Within PET-OMat-S (machine-learned potential), CdHg4ZnS6 (Cm) is found to have a volume per atom of 25.6 Å3/atom.
RbClF (No. 139) was studied in SevenNet-l3i5 (machine-learned potential), where its volume per atom equals 26.2 Å3/atom.
LuCuCoP$_{2}$ (No. 119) was studied in MACE-MPA-0 (machine-learned potential), where its volume per atom equals 13.8 Å3/atom.
Zr$_{2}$PbC MAX phase was studied in DFT (r2SCAN), where its volume per atom equals 18.7 Å3/atom.
La4PtNiPd2 (Pmm2) was studied in SOGGA, where its volume per atom equals 23.5 Å3/atom.
Within rigid-ion Morse (force field), SrCa$_{2}$Mg$_{3}$O$_{6}$ (No. 12) is found to have a volume per atom of 12.2 Å3/atom.
Within DFT (LDA), GeSi5 (R32) is found to have a volume per atom of 19.9 Å3/atom.
Within DFT-PBEsol, Nb$_{8}$Au (No. 139) is found to have a volume per atom of 17.5 Å3/atom.
Within PET-OMat-S (machine-learned potential), YAlN$_{2}$ (No. 123) is found to have a volume per atom of 12.2 Å3/atom.
ordered Sn$_{1.5}$Ge$_{1.5}$N$_{4}$ (No. 44) was studied in DFT (r2SCAN), where its volume per atom equals 11.6 Å3/atom.
Pd$_{3}$AgCu$_{2}$ (No. 164) was studied in DFT-PBEsol, where its volume per atom equals 13.9 Å3/atom.
rock-salt LaAs (No. 225) was studied in DFT-PBEsol, where its volume per atom equals 28.5 Å3/atom. In experiments on it, the volume is 28.72 Å³/atom (diffraction).
Within hybrid DFT (HSE06), VCrRh$_{10}$ (No. 8) is found to have a volume per atom of 13.2 Å3/atom.
Ag$_{5}$Au$_{3}$ (No. 25) was studied in DFT-PBEsol, where its volume per atom equals 16.7 Å3/atom.
Within MACE-MPA-0 (machine-learned potential), Pb3SnO6 (R-3) is found to have a volume per atom of 15.1 Å3/atom.
Rb2NaP (P63/mmc) was studied in BLYP, where its volume per atom equals 37.3 Å3/atom.
Sn$_{2}$Ge$_{5}$C (No. 6) was studied in DFT (r2SCAN), where its volume per atom equals 22.6 Å3/atom.
Ba$_{3}$ScO (No. 221) was studied in DFT (LDA), where its volume per atom equals 31.8 Å3/atom.
Within DFT-PBEsol, TaMn$_{4}$Cd (No. 216) is found to have a volume per atom of 12.8 Å3/atom.
Within DFT-PBEsol, ordered Cd$_{0.5}$Zn$_{0.5}$S (No. 122) is found to have a volume per atom of 21.8 Å3/atom.
HfTiMoCu (No. 99) was studied in DFT-PBEsol, where its volume per atom equals 15.9 Å3/atom.
Ba2PbPdO4 (I4/mmm) was studied in DFT-PBEsol, where its volume per atom equals 17.2 Å3/atom.
Ga$_{2}$Al$_{3}$PAs$_{4}$ (No. 44) was studied in DFT (r2SCAN), where its volume per atom equals 22.3 Å3/atom.
Within PET-MAD-S 1.6 (machine-learned potential), FrLi2AgS2 (C2/m) is found to have a volume per atom of 32.9 Å3/atom.
CsMoTeO$_{6}$ (No. 149) was studied in DFT-PBEsol, where its volume per atom equals 18.0 Å3/atom.
Within rVV10+SOC, Mg2Tl (P-62m) is found to have a volume per atom of 23.9 Å3/atom.
Within DFT (r2SCAN), RuRh$_{4}$ (No. 87) is found to have a volume per atom of 13.7 Å3/atom.
Zr$_{6}$RuInSi (No. 174) was studied in BLYP, where its volume per atom equals 21.9 Å3/atom.
Ag$_{2}$AlGaS$_{4}$ (No. 5) was studied in PET-OMAD-S (machine-learned potential), where its volume per atom equals 20.8 Å3/atom.
Within DFT-PBEsol, TaPd$_{2}$Zn (No. 123) is found to have a volume per atom of 14.7 Å3/atom.
AgHg$_{2}$GaSe$_{3}$S (No. 8) was studied in PET-OMat-S (machine-learned potential), where its volume per atom equals 27.2 Å3/atom.
CaNi$_{2}$Pd$_{2}$Ga$_{6}$ (No. 38) was studied in OFR2, where its volume per atom equals 15.5 Å3/atom.